DFT results

| Compound | Space group | Case | expt. | Functional | Remark | Result |
|---|---|---|---|---|---|---|
| AlBN$_2$ | P$\bar{3}$m1, no. 164 | - | - | r²SCAN+rVV10 | doubtful | unit-cell edge length c 15.07 Å |
| SmZnSi | P4/nmm, no. 129 | ε_[100] = -1.5%, uniaxial | - | DFT-PBE | - | unit-cell edge length c 7.111 Å; calculated density 6.467 g/cm^3; mean distance to the closest neighbouring atom 2.754 Å; shortest center-to-vertex distance in the Si coordination polyhedron 2.592 Å; distance from silicon to the furthest atom in its first coordination sphere 2.622 Å; mean transverse normal strain 0.389 % |
| CdIn2Se4 | P-42m | -2.4% uniaxial strain along [100] | unstrained CdIn2Se4 (tetragonal pseudocubic, P-42m): density 5.54 g/cm³; unstrained CdIn2Se4 (α, P-42m): a = 5.81, c = 5.81 Å (300 K) | DFT-PBEsol | - | unit-cell edge length c 5.964 Å; calculated density 5.544 g/cm^3; mean distance to the closest neighbouring atom 2.609 Å; shortest center-to-vertex distance in the Cd coordination polyhedron 2.639 Å; distance from cadmium to the furthest atom in its first coordination sphere 2.639 Å; mean transverse normal strain 0.995 % |
| Hf$_2$Au | I4/mmm, no. 139 | - | a = 3.231, c = 11.606 Å (X-ray powder diffraction) | DFT-PBEsol | doubtful | unit-cell edge length c 11.52 Å |
| AlBiO$_3$ | R$\bar{3}$, no. 148 | - | AlBiO3 (perovskite, R3c): density 8.201 g/cm³ (from unit-cell volume) | PBE+D3(BJ) | doubtful: the cell may not be fully relaxed | unit-cell edge length c 19.31 Å; calculated density 6.689 g/cm^3 |
| NaBa$_3$N | P6$_3$/mmc, no. 194 | ε$_{biax}$ = -2% in the (10$\bar{1}$0) plane | unstrained NaBa3N (hexagonal antiperovskite, P63/mmc): a = 8.441, c = 6.982 Å | DFT-PBEsol | - | unit-cell edge length c 6.721 Å; calculated density 3.685 g/cm^3; mean distance to the closest neighbouring atom 2.971 Å; shortest center-to-vertex distance in the Ba coordination polyhedron 2.682 Å; distance from barium to the furthest atom in its first coordination sphere 2.693 Å; ε$_{zz}$ (z normal to the (10$\bar{1}$0) plane) 1.586 % |
| ordered Hf$_{0.5}$Ti$_{0.5}$Si$_2$ | Amm2, no. 38 | - | - | DFT-PBEsol | doubtful | unit-cell edge length c 13.88 Å |
| BaPbTi$_2$O$_6$ | Pmm2, no. 25 | - | - | DFT-PBE | doubtful | unit-cell edge length c 4.550 Å |
| WRuO$_4$ | Cmmm, no. 65 | 8 GPa | - | DFT-PBEsol | - | unit-cell edge length c 2.740 Å; calculated density 9.274 g/cm^3; mean distance to the closest neighbouring atom 1.937 Å; mean distance between the ruthenium site and the 6 closest atoms 1.985 Å |
| KCuMoN$_2$ | P$\bar{4}$m2, no. 115 | ε_[100] = -1.5%, uniaxial | - | DFT-PBE | - | unit-cell edge length c 6.273 Å; calculated density 4.516 g/cm^3; mean distance to the closest neighbouring atom 2.198 Å; shortest center-to-vertex distance in the Cu coordination polyhedron 2.037 Å; distance from copper to the furthest atom in its first coordination sphere 2.061 Å; mean transverse normal strain 0.443 % |
| ordered Ba$_{0.5}$Ca$_{0.5}$NbO$_3$ | P4/mmm, no. 123 | ε_[100] = +2.25%, uniaxial | - | DFT-PBEsol | - | unit-cell edge length c 8.007 Å; calculated density 5.772 g/cm^3; mean distance to the closest neighbouring atom 2.169 Å; shortest center-to-vertex distance in the Ca coordination polyhedron 2.767 Å; distance from calcium to the furthest atom in its first coordination sphere 2.873 Å; mean transverse normal strain -0.541 % |
| Al$_2$Cu | I4/mmm, no. 139 | ε_[100] = +1%, uniaxial | unstrained Al2Cu (θ', I4/mmm): a = 4.04, c = 5.8 Å; unstrained Al2Cu (θ, tetragonal, I4/mcm): density 4.34 g/cm³ | DFT-PBEsol | - | unit-cell edge length c 11.20 Å; calculated density 4.536 g/cm^3; mean distance to the closest neighbouring atom 2.608 Å; shortest center-to-vertex distance in the Al coordination polyhedron 2.608 Å; distance from aluminum to the furthest atom in its first coordination sphere 2.916 Å; mean transverse normal strain -0.280 % |
| BiInO3 | R-3 | - | - | DFT-PBEsol | doubtful | unit-cell edge length c 14.77 Å |
| ordered In$_{0.75}$Ga$_{0.25}$Se | P3m1, no. 156 | ε$_{biax}$ = -1% in the (10$\bar{1}$0) plane | - | PBE+D3(BJ) | - | unit-cell edge length c 16.31 Å; calculated density 5.484 g/cm^3; mean distance to the closest neighbouring atom 2.609 Å; shortest center-to-vertex distance in the Ga coordination polyhedron 2.529 Å; distance from gallium to the furthest atom in its first coordination sphere 2.619 Å; ε$_{zz}$ (z normal to the (10$\bar{1}$0) plane) 0.519 % |
| VTaC$_2$ | I4$_1$/amd, no. 141 | ε_[100] = -1%, uniaxial | - | DFT-PBEsol | - | unit-cell edge length c 8.595 Å; calculated density 10.71 g/cm^3; mean distance to the closest neighbouring atom 2.117 Å; shortest center-to-vertex distance in the Ta coordination polyhedron 2.137 Å; distance from tantalum to the furthest atom in its first coordination sphere 2.188 Å; mean transverse normal strain 0.144 % |
| In$_5$GaBi$_6$ | P$\bar{4}$m2, no. 115 | ε$_{biax}$ = +1.5% in the (100) plane | - | DFT-PBEsol | - | unit-cell edge length c 14.68 Å; calculated density 9.084 g/cm^3; mean distance to the closest neighbouring atom 3.070 Å; shortest center-to-vertex distance in the Ga coordination polyhedron 3.019 Å; distance from gallium to the furthest atom in its first coordination sphere 3.058 Å; ε$_{zz}$ (z normal to the (100) plane) -1.499 % |
| CuGaF2Cl2 | P4mm | - | - | PBE+D3(BJ) | doubtful | unit-cell edge length c 8.022 Å; mean distance between the gallium site and the 4 closest atoms 1.926 Å |
| MoSiC$_2$ | R3m, no. 160 | ε$_{biax}$ = +1.2% in the (10$\bar{1}$0) plane | - | DFT-PBE | - | unit-cell edge length c 16.97 Å; calculated density 5.158 g/cm^3; mean distance to the closest neighbouring atom 1.944 Å; shortest center-to-vertex distance in the C coordination polyhedron 1.878 Å; distance from carbon to the furthest atom in its first coordination sphere 2.036 Å; ε$_{zz}$ (z normal to the (10$\bar{1}$0) plane) -0.812 % |
| ordered ZrGe$_{0.5}$Si$_{0.5}$O$_4$ | I$\bar{4}$, no. 82 | - | - | DFT-PBEsol | doubtful | unit-cell edge length c 10.51 Å |
| Hf5S3Se7 | P3m1 | - | - | rev-vdW-DF2 | doubtful | unit-cell edge length c 30.53 Å |
| ordered Sn$_{0.25}$Ge$_{0.125}$Si$_{0.625}$ | R3m, no. 160 | ε$_{biax}$ = +1% in the (100) plane | - | DFT-PBEsol | - | unit-cell edge length c 80.51 Å; calculated density 3.891 g/cm^3; mean distance to the closest neighbouring atom 2.432 Å; shortest center-to-vertex distance in the Sn coordination polyhedron 2.537 Å; distance from tin to the furthest atom in its first coordination sphere 2.666 Å; ε$_{zz}$ (z normal to the (100) plane) -0.603 % |
| K4PtNi | R-3m | +1% uniaxial strain along [1-100] | - | DFT-PBEsol | - | unit-cell edge length c 26.23 Å; calculated density 3.149 g/cm^3; mean distance to the closest neighbouring atom 3.231 Å; shortest center-to-vertex distance in the Ni coordination polyhedron 3.292 Å; distance from nickel to the furthest atom in its first coordination sphere 3.357 Å; mean transverse normal strain -0.340 % |
| ordered Sn$_{0.5}$Ge$_{0.25}$Si$_{0.25}$O$_2$ | I$\bar{4}$, no. 82 | ε$_{biax}$ = -0.8% in the (110) plane | - | DFT-PBEsol | - | unit-cell edge length c 10.61 Å; calculated density 6.447 g/cm^3; mean distance to the closest neighbouring atom 1.784 Å; shortest center-to-vertex distance in the Sn coordination polyhedron 2.060 Å; distance from tin to the furthest atom in its first coordination sphere 2.248 Å; ε$_{zz}$ (z normal to the (110) plane) 0.800 % |
| CuGaS$_2$ | P3m1, no. 156 | ε$_{biax}$ = -1% in the (10$\bar{1}$0) plane | unstrained CuGaS2 (gallite, I-42d): density 4.35 g/cm³ (calculated from X-ray cell) | DFT-PBE | - | unit-cell edge length c 6.166 Å; calculated density 4.255 g/cm^3; mean distance to the closest neighbouring atom 2.260 Å; shortest center-to-vertex distance in the S coordination polyhedron 2.220 Å; distance from sulfur to the furthest atom in its first coordination sphere 2.427 Å; ε$_{zz}$ (z normal to the (10$\bar{1}$0) plane) 0.909 % |